[SevenNet-l3i5 (machine-learned potential)] CuIn3N2S2 (P-4m2): cell volume per atom = 18.6 Å³/atom
[HSE] half-Heusler TiIrSb (F-43m): calculated electronic band gap = 1.74 eV; vs measured: optical gap 2.4 eV (diffuse reflectance)
[r²SCAN] CsRbH4N2 (Pm), +1.5% biaxial strain in the (001) plane (remark: without LO-TO splitting): top zone-centre optical mode = 3441 cm⁻¹
[GGA-PBEsol] In2Ge2O7 (Fd-3m): static k value = 20.8
[GGA-PBEsol] ScV2N3 (Immm): cell volume per atom = 9.2 Å³/atom
[PET-MAD-S 1.6 (machine-learned potential)] CsRbK4Te2H2 (I4/mmm), -4.5% uniaxial strain along [110], other dimensions held: strain energy = 7.357 meV atom⁻¹, longitudinal stress in uniaxial tension (+) or compression (−) = -1.706 GPa
[GGA-PBEsol] ZrRuTe (F-43m), +2.4% uniaxial strain along [111]: cell volume per atom = 20.6 Å³/atom
[EAM (force field)] TaPt (Pmma), -1% uniaxial strain along [001] (remark: doubtful: it relaxed to a cell whose proportions differ from the given one's by over 8%; without LO-TO splitting): top zone-centre optical mode = 159 cm⁻¹